DFT results

When Zr2Ag [I4/mmm] (+2% uniaxial strain along [100]) is calculated with MACE-MPA-0 (machine-learned potential), the strain energy E_s is 1.823 meV per atom and the applied uniaxial stress (σ > 0 for tension) is 1.385 GPa.
We ran DFT-r2SCAN on Al3P2As [Imm2] (-1% uniaxial strain along [001]) and found that its calculated lowest direct bandgap is 1.921 eV.
When AgV3F10 [Fdd2] is calculated with PBE+U, the largest atomic spin magnetic moment is 1.910 Bohr magnetons.
We ran MACE-MPA-0 (machine-learned potential) on CuNbO3 [R-3c] and found that its Hill shear modulus is 58.55 GPa, its modulus of elasticity (Hill average) is 159.5 GPa, its elastic stiffness constant C11 is 304.3 GPa, its elastic stiffness constant C12 is 173.6 GPa, its elastic stiffness constant C13 is 146.4 GPa and its elastic stiffness constant C33 is 226.8 GPa.
When TaCr3Si4 [R3] (+3% uniaxial strain along [0001], other dimensions held) is calculated with revPBE, the D(E) averaged from about 0.2 eV below to about 0.2 eV above E_F is 0.957 states/eV per atom, the strain energy E_s is 12.02 meV per atom and the applied uniaxial stress (σ > 0 for tension) is 9.236 GPa.
We ran PET-MAD-S 1.6 (machine-learned potential) on ScInAlN3 [P3m1] and found that its Hill shear modulus is 134.0 GPa, its modulus of elasticity (Hill average) is 333.8 GPa, its elastic stiffness constant C11 is 418.7 GPa, its elastic stiffness constant C12 is 140.4 GPa, its elastic stiffness constant C13 is 95.83 GPa and its elastic stiffness constant C33 is 462.9 GPa.
When In2GaAlS6 [P-6m2] (at 0.5 GPa) is calculated with DFT-PBEsol (remark: doubtful: the gap is so narrow that the bands may be crossed or inverted), the calculated E_g is 0.14 eV.
When GeTeO4 [Cmmm] is calculated with DFT-PBE, the calculated lowest direct bandgap is 1.558 eV.
We ran DFT (LDA) on Mn2ZnTe3 [P-3m1] (-0.5% uniaxial strain along [0001]) and found that its net magnetization is 1.23 μB per atom.
We ran DFT-PBE on ZrRuSi [P-62m] (-3% biaxial strain in the (0001) plane) and found that its cell volume per atom is 15.6 A^3/atom. When unstrained ZrRuSi (P-62m) is measured, the volume is 15.78 Å³/atom (diffraction).
When cubic SrTiO3 [Pm-3m] (+3% biaxial strain in the (001) plane, other dimensions held) is calculated with DFT-PBEsol, the average distance from each atom to its closest neighbor is 2.141 Å, the distance from strontium to the closest atom in its first coordination shell is 2.796 Å and the longest Sr bond length in the first coordination shell is 2.837 Å.
We ran DFT (LDA) on InGa2AlO6 [Cm] (+1% uniaxial strain along [010]) and found that its calculated E_g is 2.10 eV.